G0W0 with spin-orbit coupling run on cubic CdSeS in P2₁3 finished: calculated bandgap energy = 1.98 eV
r2SCAN+rVV10 run on tetragonal InMgCaLiTe₄ in I4̄ finished: calculated bandgap energy = 2.27 eV
DFT-r2SCAN run on cubic Zn₃N₂ in Ia3̄, spin-unpolarized finished: calculated bandgap energy = 0.12 eV; vs measured: Zn3N2 (Ia-3): band gap 0.99 eV (film, optical gaps extrapolated to remove the Moss-Burstein shift)
DFT-HSE06 run on GeSiHCl in P3m1 finished: calculated bandgap energy = 2.37 eV
r2SCAN+rVV10 run on monoclinic Al₂In₂SbAs₃ in C2 finished: calculated bandgap energy = 0.98 eV
DFT-HSE06 run on triclinic ZrTmCsSe₄ in P1̄ (remark: 4f levels left out) finished: calculated bandgap energy = 1.99 eV
r2SCANh run on orthorhombic Al₄Si₃O₁₂ in Cmcm finished: calculated bandgap energy = 6.24 eV
DFT-HSE06 run on LiRh4In5 in P4/m finished: calculated bandgap energy = 0.00 eV
r2SCAN+U run on tetragonal V₂CuK₂O₈ in P4bm finished: calculated bandgap energy = 1.36 eV
DD-RSH-CAM with spin-orbit coupling run on cubic AlGa₃Sb₄ in P4̄3m finished: calculated bandgap energy = 0.87 eV
r2SCANh run on triclinic Zr₂InCuS₆ in P1̄ finished: calculated bandgap energy = 1.51 eV
DFT-r2SCAN run on monoclinic Nb₂Ta₇NaC₉ in P2/m finished: calculated bandgap energy = 0.00 eV